When MnSe2O5 (Pbcn) is measured, the volume is 14.21 Å³/atom (diffraction).
Q: What does r²SCAN+U give for MnSe$_{2}$O$_{5}$ in C2/c, monoclinic?
A: The mean atomic volume is 14.2 Å^3/atom.

Task: estimate the r²SCAN+rVV10 result for a chemically disordered alloy of Mo$_{0.95}$Mn$_{0.05}$Te$_{2}$ in P6$_{3}$/mmc, hexagonal.
Answer: mean atomic volume 25.7 Å^3/atom

Q: What does r2SCAN meta-GGA give for gadolinium orthosilicate in C2/c, monoclinic?
A: The mean atomic volume is 13.9 Å^3/atom.

Task: estimate the r²SCAN+rVV10 result for Pd2PtI6 in C2/m.
Answer: mean atomic volume 32.3 Å^3/atom

Task: estimate the r2SCAN meta-GGA result for a random alloy of Al1.875Sc0.125O3 in R-3c.
Answer: mean atomic volume 8.7 Å^3/atom

Task: estimate the r²SCAN+rVV10 result for Li$_{2}$PaBr$_{6}$ in P$\bar{3}$1m, trigonal.
Answer: mean atomic volume 28.7 Å^3/atom

Q: What does r2SCAN meta-GGA give for ordered ZnSe$_{0.2}$S$_{0.8}$ in I$\bar{4}$m2, tetragonal?
A: The mean atomic volume is 20.2 Å^3/atom.

Task: estimate the r2SCAN meta-GGA result for a chemically disordered alloy of CaZn$_{2.5}$Pt$_{2.5}$ in P6/mmm, hexagonal.
Answer: mean atomic volume 17.5 Å^3/atom

Task: estimate the r2SCAN meta-GGA result for a chemically disordered alloy of LaGdO$_{3}$ in Ia$\bar{3}$, cubic.
Answer: mean atomic volume 17.0 Å^3/atom

Q: What does r2SCAN meta-GGA give for a chemically disordered alloy of Mn$_{0.75}$Co$_{0.25}$Pt$_{3}$ in Pm$\bar{3}$m, cubic?
A: The mean atomic volume is 14.8 Å^3/atom.

Q: What does r²SCAN+rVV10 give for a chemically disordered alloy of Nb$_{3}$TeSe$_{3}$ in P6$_{3}$/m, hexagonal?
A: The mean atomic volume is 22.8 Å^3/atom.

Q: What does r²SCAN+U give for a chemically disordered alloy of Ta$_{2}$V$_{0.75}$Fe$_{0.25}$O$_{6}$ in P4$_{2}$/mnm, tetragonal?
A: The mean atomic volume is 11.6 Å^3/atom.